With r2SCAN+rVV10, we obtain for PbCN2 in #62 a mean atomic volume of 15.6 Å³/atom. Experimentally, PbCN2 (Pna21) has a volume of 15.75 Å³/atom (diffraction). With vdW-DF3-opt2, we obtain for Ta2NbSe2S4 in #8 a mean atomic volume of 20.1 Å³/atom. With r2SCAN meta-GGA, we obtain for Co3Ge4 in #12 a mean atomic volume of 14.0 Å³/atom. With r2SCAN meta-GGA, we obtain for Bi15Sc16RuS48 in #146 a mean atomic volume of 23.8 Å³/atom. With r2SCAN+rVV10, we obtain for CsHf4S8 in #166 a mean atomic volume of 29.6 Å³/atom. Calculations on In2GeSe4 in #12 with r2SCANh yield a mean atomic volume of 25.2 Å³/atom. With r2SCAN meta-GGA, we obtain for CeZn2Al2 in #139 a mean atomic volume of 19.2 Å³/atom. Calculations on TaNi2Te3 in #11 with r2SCAN+rVV10 yield a mean atomic volume of 22.8 Å³/atom. With DFT-LDA, we obtain for ordered Hf0.5Zr0.5N in #166 a mean atomic volume of 11.4 Å³/atom. Calculations on Ga7VMo8O32 in #42 with r2SCAN+U yield a mean atomic volume of 10.6 Å³/atom. With r2SCAN meta-GGA, we obtain for Li2CuZn2 in #166 a mean atomic volume of 13.2 Å³/atom. Calculations on orthorhombic BaCO3 in #62 with r2SCAN+rVV10 yield a mean atomic volume of 14.9 Å³/atom. Measurements on BaCO3 (Pnma) find a volume of 15.19 Å³/atom (diffraction).